First-principles data

[GGA-PBEsol] β-quartz GeO2 (space group P6222): cell volume per atom = 16.4 Å³ per atom; vs experiment: GeO2 (P42/mnm): volume 9.26 Å³/atom (diffraction)
[EAM (force field)] TiPd3 (space group I4/mmm): cell volume per atom = 15.7 Å³ per atom; vs experiment: TiPd3 (Pm-3m): volume 13.94 Å³/atom (diffraction)
[HSE] monoclinic SnCdCu2SSe3 (space group Cm): computed energy gap = 0.78 eV
[r²SCAN+SOC] cubic PtIrGe (space group F-43m), point defect Pt_i^{0}, 24-atom cell: density of states within about 0.4 eV of the Fermi energy = 0.341 states/eV per atom
[HSE] triclinic Ge6STe5 (space group P1), point defect Te_Ge^{0} (site 5 of 6), 24-atom cell, from the pure elements (remark: doubtful: it includes the strain energy of another functional's geometry): E_f = 1.37 eV
[HSE] monoclinic NbZr5Hf2N8 (space group P2/m), point defect Zr_Hf^{0}, 32-atom cell: density of states within about 0.4 eV of the Fermi energy = 0.265 states/eV per atom
[optB88-vdW] rhombohedral Ni3Ta (space group R-3m), (0001) facet, 12.8 Å film (remark: doubtful: it includes the strain energy of another functional's geometry): specific surface energy = 2.55 J/m2
[r²SCAN] orthorhombic NbTiSi4 (space group F222), (110) facet, 4.1 Å film: computed energy gap = 0.00 eV
[HSE] hexagonal AlZnCuY3Mg3 (space group P-6), point defect La_Y, 1 in 9 (remark: doubtful: it includes the strain energy of another functional's geometry): substitutional energy = 0.22 eV
[HSE] Ga6Te4SeS, neutral S-on-Te antisite (site 4 of 4) in a sheet, 60-atom cell: computed largest Eg near the Fermi energy = 2.287 eV, computed HOMO-LUMO energy gap ΔEHL = 2.287 eV
[vdW-DF-cx] orthorhombic PtMgSi (space group Pnma), point defect Sb_Si, 1 in 16 (remark: doubtful: it includes the strain energy of another functional's geometry): substitutional energy = 0.87 eV
[r²SCAN] LaYRu4 (space group F-43m), neutral Y vacancy, 24-atom cell, from the pure elements: E_f = 2.71 eV
[PET-MAD-S 1.6 (machine-learned potential)] tetragonal CuZr2 (space group I4/mmm), (110) facet, 11.3 Å film: specific surface energy = 1.87 J/m2
[HISS] cubic InZnAuSc (space group F-43m), point defect Hg_Zn, 1 in 8: density of states within about 0.4 eV of the Fermi energy = 0.268 states/eV per atom
[r²SCAN] MgZr3Rh4 (space group R-3m), neutral Mg-on-Rh antisite (14-fold site), 32-atom cell: average outward relaxation of the first-neighbor shell around the defect = 0.015 angstrom, displacement d_max of the most displaced host atom = 0.089 angstrom
[r²SCAN] tetragonal PdRbCsH4 (space group P-4n2): bulk modulus B = 13 GPa
[r²SCAN] Sr2Mn2O5 (space group Pbam), Pb substituting for Mn, 1 in 8 (remark: not the ground state): computed HOMO-LUMO energy gap ΔEHL = 0.090 eV
[WC] monoclinic WMo2Nb2Ta (space group C2/m): density of states within about 0.4 eV of the Fermi energy = 0.720 states/eV per atom
[HSE] orthorhombic Pd3HfSc2Ge3 (space group Amm2), point defect V_Ge^{0} (next to 2 Hf, 3 Pd and 4 Sc), 36-atom cell: density of states within about 0.4 eV of the Fermi energy = 0.397 states/eV per atom
[HISS+SOC] tetragonal HgZn2SnS4 (space group P-42m): cell volume per atom = 24.0 Å³ per atom
[r²SCAN] trigonal InAgTe2 (space group P3m1), (11-20) facet, 9.1 Å film: E_vac − E_CBM = 4.14 eV
[r²SCAN] rhombohedral Zr2Al4C5 (space group R-3m), point defect F_C (next to 3 Al and 3 Zr), 1 in 20: density of states within about 0.4 eV of the Fermi energy = 0.125 states/eV per atom
[PET-OMat-S (machine-learned potential)] monoclinic Sn2Zn6Sc6Si (space group C2/m): bulk modulus B = 78 GPa
[PET-OMAD-S (machine-learned potential)] MgTi2Mo (space group P4/mmm), (110) surface, 4.5 Å film: specific surface energy = 1.64 J/m2
[HSE] MoNb4, film with its surfaces parallel to the (110) planes, about 10 Å thick ({310} on the underlying cubic axes), with Ni for the outermost Nb: work function = 4.06 eV
[GGA-PBEsol] orthorhombic AlGa3As4 (space group Amm2): hole effective mass (harmonic mean over directions) = 0.101 m_0
[DFT-LDA] tetragonal Fe2NpGe2 (space group I4/mmm): density of states within about 0.2 eV of the Fermi energy = 2.477 states/eV per atom, spin polarization near the Fermi level = 73.49 %, maximum local spin moment = 3.310 μB
[HSE] TaRu2In (space group Fm-3m) (remark: doubtful): computed minimum direct energy gap = 0.496 eV
[GGA-PBEsol] monoclinic Cu2GeTe3 (space group Cm): density of states within about 0.4 eV of the Fermi energy = 0.233 states/eV per atom
[GGA-PBEsol] orthorhombic Ga2PtZr (space group Pnma), (001) facet, 9.8 Å film: work function = 3.99 eV
[GGA-PBEsol] cubic UN: cell volume per atom = 13.9 Å³ per atom; vs experiment: volume 14.62 Å³/atom (diffraction)
[r²SCAN+rVV10] YAlSi (space group P31m), neutral Si-on-Al antisite, 54-atom cell, from the pure elements: E_f = 0.63 eV